In<sub>2</sub>GaAlAs<sub>4</sub> in Pmm2 (+1.2% shear strain between [100] and [001]) was studied in CHGNet 0.3.0 (machine-learned potential), where its E(ε) − E(0) equals 0.091 meV atom⁻¹ and its τ equals 0.082 GPa.
Within LDA, HfTiB2 in P21/m is found to have a bulk modulus B of 223 GPa.
Within GGA-PBEsol, LiPbH<sub>3</sub> in Pm-3m is found to have a bulk modulus B of 46 GPa.
Within PET-OMAD-S (machine-learned potential), NbVC<sub>2</sub> in R3m is found to have a C<sub>44</sub> of 54.55 GPa, a ν (Hill average) of 0.371, a v<sub>L</sub> (polycrystal) of 7.085 km s⁻¹, a transverse elastic wave velocity in the polycrystal of 3.204 km s⁻¹ and a Debye temperature Θ<sub>D</sub> from the average sound velocity of 463.6 K.
Within LDA, a sheet of ordered Cd<sub>0.5</sub>Zn<sub>0.5</sub>Cl<sub>2</sub> (+3.6% biaxial strain in its plane) is found to have an ionisation energy of 8.09 eV.
Within PET-OMAD-S (machine-learned potential), Cs<sub>2</sub>GeBrI<sub>5</sub> in I4mm is found to have a formation energy from the elements of -1.01 eV atom⁻¹.
Within r²SCAN, α-zirconium is found to have a unit-cell parameter a of 3.241 angstrom, a length of lattice vector c of 5.166 angstrom, a ρ<sub>calc</sub> of 6.445 g/cm3 and a mean NN distance of 3.190 angstrom. Measurements on it find a = 3.231, c = 5.148 Å and a density of 6.53 g/cm³ (hcp, 293 K).
rock-salt MgSe in Fm-3m (+2.4% biaxial strain in the (111) plane, other dimensions held) was studied in PBE+D4, where its E(ε) − E(0) equals 11.30 meV atom⁻¹ and its mean in-plane stress σ<sub>∥</sub> (positive = tensile) equals 3.454 GPa.
A sheet of Bi<sub>2</sub>InSbTe<sub>6</sub> was studied in r²SCAN (remark: doubtful), where its E<sub>vac</sub> − E<sub>CBM</sub> equals 4.91 eV.
Within r²SCAN, InB<sub>3</sub>As<sub>4</sub> in P-43m (remark: without LO-TO splitting) is found to have a highest-frequency Γ mode without LO–TO splitting of 601 cm^-1.
WPtSe<sub>2</sub>Te<sub>2</sub> in P2/m was studied in r²SCAN+rVV10 (remark: doubtful: the average over energy may be far from the value at the Fermi level itself, and can even change the other way), where its DOS within ~0.2 eV of E<sub>F</sub> equals 0.560 states/eV per atom.
GeSi2N4 in Cc (-2.25% biaxial strain in the (001) plane, other dimensions held) was studied in GFN1-xTB (tight binding) (remark: doubtful), where its harmonic average of the effective mass of holes over crystal directions equals 2.639 mₑ.